Compound  Space group  Case  Theory  Remark  Result  lab value
YPt₂Sn  -  thin film exposing the (10-10) face, about 12 Å thick, with gold in place of the outermost platinum  optPBE-vdW  -  DOS near EF (about ±0.2 eV) 0.492 states/eV per atom  -
Sr₂ScSbO₆ (010) surface  P2₁/c  t_film = 5.7 Å  DFT (PBEsol)  -  surface energy 1.24 J/m2  -
stannite-type Cu₂ZnSnSe₄  -  gallium incorporated on the copper sublattice (Ga_Cu), sublattice concentration 1/10  r2SCAN meta-GGA  doubtful  energy of substitution 0.48 eV  -
In₃Ga₅As₈  Pm  neutral gallium monovacancy (V_Ga) (site 5 of 5), supercell of 32 atoms  r2SCAN meta-GGA  -  mean outward relaxation of the nearest neighbours around the defect -0.166 angstrom; max. displacement of host atoms 0.244 angstrom  -
Ga3Al4BN8  Cm  neutral Al vacancy (site 2 of 3), 32-atom cell  r2SCAN meta-GGA  doubtful: the run may have ended in a false, metastable or unconverged electronic or spin state  max. displacement of host atoms 0.294 angstrom  -
ZrTiN₂  P-3m1  neutral titanium-on-zirconium antisite defect (Ti_Zr), 32-atom supercell, elemental reference states  MACE-MPA-0 (machine-learned potential)  -  defect formation enthalpy ΔHf -0.08 eV  -
In4NAs3  P21  -  LC-ωPBE  doubtful  computed maximum bandgap in the neighbourhood of the Fermi energy 3.319 eV; computed E_gap (HOMO-LUMO) 3.319 eV  -
Cs3RbBr4  Cmmm  Te substituting for Br (next to 5 Cs and 1 Rb), 1 in 16  DFT (PBEsol)  -  M_tot per cell 1 μB  -
CsRb₂Au₃Sb₂  R-3m  -  r2SCAN meta-GGA  -  volume per atom 34.6 Å³ per atom  -
CsMoO₃ (110) surface  P2₁/m  t_film = 8.0 Å  PBEsol+SOC  -  net magnetization 0.20 μ_B/atom  -
YInI₆  C2  -  HISS  -  computed bandgap energy 2.93 eV  -
orthorhombic SrNbO₃ (100) surface  -  t_film = 8.5 Å  r2SCAN meta-GGA  -  DOS near EF (about ±0.2 eV) 0.406 states/eV per atom  -
ZrS₃  P2₁/m  calcium incorporated on the zirconium sublattice (Ca_Zr), sublattice concentration 1/8  DFT-LDA  -  computed maximum bandgap in the neighbourhood of the Fermi energy 0.770 eV; computed E_gap (HOMO-LUMO) 0.000 eV  undoped ZrS3 (P21/m): band gap = 1.91 eV
AlRh₇Ni₆Ag₂  I-42m  -  MACE-MPA-0 (machine-learned potential)  -  Voigt–Reuss–Hill shear modulus 73.12 GPa; isotropic Young's modulus in the Voigt–Reuss–Hill (VRH) scheme 194.3 GPa; maximum zone-centre vibrational frequency of the computational cell 252.4 cm-1; formation energy referenced to the P-4m2 phases of Al₄Ni₃Ag and Rh₄Ni₃Ag -69.68 meV/atom; Poisson's ratio (Voigt–Reuss–Hill average) 0.329; polycrystalline longitudinal elastic wave velocity vl 5.309 km s⁻¹  -
RhPd₃As₈ (0001) surface  R-3  t_film = 10.4 Å  DFT (PBEsol)  doubtful: the cells may differ in a second way, such as a distortion that only some of them made, so their differences needn't come from the stated change  workfunction 4.80 eV  -
Sc₂NiAg  P4/mmm  -  BEEF-vdW  -  DOS near EF (about ±0.2 eV) 0.779 states/eV per atom; mean Fermi speed 4.517 10⁵ m/s  -